Compound & Space group & System & Method & Remark & Result & experiment \\
\hline
monoclinic Cu$_2$HgGeS$_3$Se & No. 8 & I at the Se position, 1 of 4 replaced & LDA & doubtful: it includes the strain energy of another functional's geometry & substitution energy 0.70 eV & - \\
Ta3VCu2 & Amm2 & - & BEEF-vdW & - & formation energy per atom 0.10 eV/atom & - \\
rhombohedral Co$_4$Cu$_3$ & No. 166 & - & PET-OMat-S (machine-learned potential) & - & formation energy per atom 0.07 eV/atom & - \\
NiAs-type aluminum phosphide & No. 194 & (10-10) surface, 18.6 Å thick film & rVV10 & doubtful: it includes the strain energy of another functional's geometry & specific surface energy 1.18 J/m² & - \\
In3P2As & Cc & - & MVS & - & direction-averaged hole mass m$_h$ (harmonic mean) 0.225 m0 & - \\
orthorhombic KRbTiBrCl$_5$ & No. 44 & - & HSE06 & - & volume per atom 29.1 Å3/atom & - \\
monoclinic lanthanum zinc titanate & No. 14 & - & MACE-MPA-0 (machine-learned potential) & - & volume per atom 12.7 Å3/atom & volume = 12.33 Å³/atom (diffraction) \\
TaGeSb & P4/nmm & (100) surface, 9.3 Å film & LDA & - & computed E$_g$ 0.00 eV & - \\